hybrid DFT (HSE06) run on Fe3Co (space group #59) (remark: doubtful: it relaxed to a cell whose proportions differ from the given one's by over 8%) finished: calculated band gap E_g = 0.00 eV
HSE03 run on Sb2SSe2, atomically thin sheet, two monolayers stacked with a 180° twist, selenium above selenium finished: calculated band gap E_g = 0.73 eV
MS-B86bl run on MgZrO3 (space group #161) finished: calculated band gap E_g = 5.09 eV
hybrid DFT (HSE06) run on LaAlTeSe (space group #6), 1/1 superlattice finished: calculated band gap E_g = 0.79 eV
DFT (r2SCAN) run on β-CuCNS (space group #186) finished: calculated band gap E_g = 2.17 eV; vs observed: band gap 3.6 eV
DFT-PBEsol run on GdAlGa (space group P6/mmm), 1 + 1 superlattice finished: calculated band gap E_g = 0.00 eV
sX-LDA run on Zr2Si (space group #129) finished: calculated band gap E_g = 0.00 eV; vs observed: Zr2Si (tetragonal, I4/mcm): band gap 0 eV (metallic, no gap)
hybrid DFT (HSE06) run on Ca2CdZnSe2S2 (space group #25), 1/1 superlattice finished: calculated band gap E_g = 2.67 eV
DFT-PBEsol run on Ag2O3 (space group #43) finished: calculated band gap E_g = 0.41 eV
DFT (r2SCAN) run on Ba2PtCuBiSb (space group #187), 1/1 superlattice finished: calculated band gap E_g = 0.00 eV
mBJ run on cubic KCdF3 (space group #221) finished: calculated band gap E_g = 6.57 eV
DFT-PBEsol run on 3R-CuAlO2 finished: calculated band gap E_g = 1.94 eV
PBEsol+SOC run on Hf2Sc4CuAu (space group #47), 1/1 superlattice finished: calculated band gap E_g = 0.00 eV
hybrid DFT (HSE06) run on Nd2InAl (space group #123) (remark: doubtful: the cell isn't fully relaxed) finished: calculated band gap E_g = 0.00 eV
rSCAN run on Y6Ga2CN (space group #123), 1/1 superlattice finished: calculated band gap E_g = 0.00 eV
HSE06+D3(BJ) run on InSb2Se, atomically thin sheet, parallel bilayer, Sb-on-Se stacking finished: calculated band gap E_g = 0.00 eV
r²SCAN+D3(BJ) run on VS2 (space group #164) finished: calculated band gap E_g = 0.00 eV
DFT (LDA) run on CdCN2 (space group #166) finished: calculated band gap E_g = 2.15 eV
HISS run on Ti6WIr5 (space group #65) finished: calculated band gap E_g = 0.00 eV
DFT (r2SCAN) run on ω-Mo finished: calculated band gap E_g = 0.00 eV; vs observed: Mo (Im-3m): band gap 0 eV (a metal, no gap)
optB88-vdW run on Sc2Os3Co (space group R-3m) finished: calculated band gap E_g = 0.00 eV
hybrid DFT (HSE06) run on MnCoZn2 (space group #123) finished: calculated band gap E_g = 0.00 eV
hybrid DFT (HSE06) run on Hf2WAl2Ga (space group #12) finished: calculated band gap E_g = 0.00 eV
DFT (LDA) run on Y2RuZnC (space group P4/mmm) finished: calculated band gap E_g = 0.00 eV
DD-PBE0 run on Zn2SeS (space group P-4m2), 4 + 4 superlattice finished: calculated band gap E_g = 2.65 eV
vdW-DF run on Ni2AsSe2, atomically thin sheet finished: calculated band gap E_g = 0.00 eV
HISS run on MnCu4ZnInGa (space group P4/mmm), 1 + 1 superlattice finished: calculated band gap E_g = 0.00 eV
DFT (r2SCAN) run on IrCo2Ni2 (space group P4/n), 2 + 2 superlattice finished: calculated band gap E_g = 0.00 eV
OFR2 run on CuAl4 (space group C2/m) finished: calculated band gap E_g = 0.00 eV
HSEsol run on CsBaSb (space group #194) finished: calculated band gap E_g = 0.93 eV
rMS-RPBEl run on VFe2Si (space group #216) (remark: doubtful) finished: calculated band gap E_g = 0.00 eV
HSE03 run on AcHFI (space group R3m) finished: calculated band gap E_g = 4.48 eV